{"formula": "Au₃Ag₄", "sg": "#71", "case": "+1.2% uniaxial strain parallel to [010]", "xc": "r²SCAN", "maximum first-shell Ag–neighbour separation r_max [Å]": 2.930, "mean strain normal to the load axis [%]": -0.488}
{"formula": "Pt₃Au", "sg": "#187", "xc": "HSEsol", "density of states within about 0.2 eV of the Fermi energy [states/eV per atom]": 0.826, "mean Fermi speed [10⁵ m/s]": 5.439}
{"formula": "HfTiSi", "sg": "#46", "xc": "GGA-PBEsol", "ΔEf [eV atom⁻¹]": -0.7}
{"formula": "PtAsO₂F₆", "sg": "#65", "xc": "r2SCAN+D3(BJ)", "remark": "without LO-TO splitting", "top zone-centre optical mode [cm^-1]": 1051}
{"formula": "α-WSnO₄", "case": "(001) biaxial strain, ε = +0.5%", "xc": "HSE", "remark": "without LO-TO splitting", "top zone-centre optical mode [cm^-1]": 1000, "observed": "unstrained WSnO4 (Pnna): highest zone-centre phonon 778 cm⁻¹ (powder, micro-Raman spectroscopy)"}
{"formula": "MoCu₅", "sg": "#65", "case": "using the MoNi₅ cell parameters", "xc": "GGA-PBEsol", "remark": "without LO-TO splitting", "top zone-centre optical mode [cm^-1]": 293}
{"formula": "Y₂ScN₂", "sg": "#8", "xc": "BLYP", "theoretical bandgap [eV]": 0.0}
{"formula": "W₃NbC₄", "sg": "#38", "xc": "PET-MAD-S 1.6 (machine-learned potential)", "remark": "without LO-TO splitting", "top zone-centre optical mode [cm^-1]": 695}
{"formula": "HfPtSi", "sg": "#62", "xc": "r²SCAN", "volume per atom [Å³/atom]": 16, "observed": "volume 15.91 Å³/atom (diffraction)"}
{"formula": "Sr₃La₄O₉", "sg": "#146", "xc": "Hartree-Fock", "theoretical bandgap [eV]": 12.2}
{"formula": "CaCuGe", "sg": "#194", "xc": "DFT-LDA", "remark": "doubtful: it relaxed to a cell whose proportions differ from the given one's by over 8%", "density of states within about 0.2 eV of the Fermi energy [states/eV per atom]": 0.807}
{"formula": "zinc-blende cadmium selenide", "case": "(111) biaxial strain, ε = -3%", "xc": "r²SCAN", "volume per atom [Å³/atom]": 28, "observed": "unstrained CdSe (P63mc): volume 28.05 Å³/atom (diffraction)"}
{"formula": "Nb₂Co", "sg": "#140", "case": "(110) biaxial strain, ε = -3%", "xc": "r2SCAN+rVV10", "density of states within about 0.2 eV of the Fermi energy [states/eV per atom]": 0.850, "energy difference ΔE with respect to the unstrained lattice [meV/atom]": 22.92, "mean biaxial stress (tension positive) [GPa]": -8.596}
{"formula": "LaInF₆", "sg": "#225", "case": "(001) biaxial strain, ε = +1%", "xc": "GGA-PBEsol", "low-frequency dielectric constant": 6}
{"formula": "MgPtPd₂", "sg": "#123", "case": "(001) biaxial strain, ε = +2%", "xc": "r²SCAN", "lattice parameter a [Å]": 4.031, "c-axis lattice parameter [Å]": 3.779, "density [g cm⁻³]": 11.69, "average nearest-neighbor distance ⟨dNN⟩ [Å]": 2.763, "shortest bond length from Pt to its first coordination sphere [Å]": 2.763, "maximum first-shell Pt–neighbour separation r_max [Å]": 2.850}
{"formula": "ZrSe₂I₂", "sg": "#12", "case": "(001) biaxial strain, ε = +1%", "xc": "r2SCAN+D3(BJ)", "volume per atom [Å³/atom]": 33}
{"formula": "VMo₂S₅Se", "sg": "#156", "case": "using the WMo₂S₅Se cell parameters", "xc": "GGA-PBEsol", "density of states within about 0.2 eV of the Fermi energy [states/eV per atom]": 0.220, "spin polarization near the Fermi level [%]": -39.88, "maximum site-projected spin moment [μ_B]": 0.873}
{"formula": "CaMg2Se3", "sg": "P-3m1", "xc": "MACE-MPA-0+D3(BJ) (machine-learned potential)", "ΔEf [eV atom⁻¹]": -1.6}
{"formula": "MgPd₅Te", "sg": "#123", "xc": "vdW-DF-cx", "remark": "doubtful: it includes the strain energy of another functional's geometry", "ΔEf [eV atom⁻¹]": -0.4}
{"formula": "Ir₆Pb₅Ge", "sg": "#155", "xc": "SevenNet-0 (machine-learned potential)", "B0 [GPa]": 116}
{"formula": "SrCuIn₂Sn", "sg": "#107", "xc": "r²SCAN", "ΔEf [eV atom⁻¹]": -0.4}
{"formula": "aluminium selenide", "sg": "#9", "case": "ε_biax = +2% in the (001) plane, all other strains zero", "xc": "HLE16", "mean clamped-ion dielectric constant": 4.622, "mean long-wavelength refractive index": 2.150}
{"formula": "ScCdGaAl", "sg": "#47", "case": "using the ScZnGaAl cell parameters", "xc": "r²SCAN", "remark": "without LO-TO splitting", "top zone-centre optical mode [cm^-1]": 339}
{"formula": "AgIrS₂", "sg": "#166", "xc": "GGA-PBEsol", "ΔEf [eV atom⁻¹]": -0.3}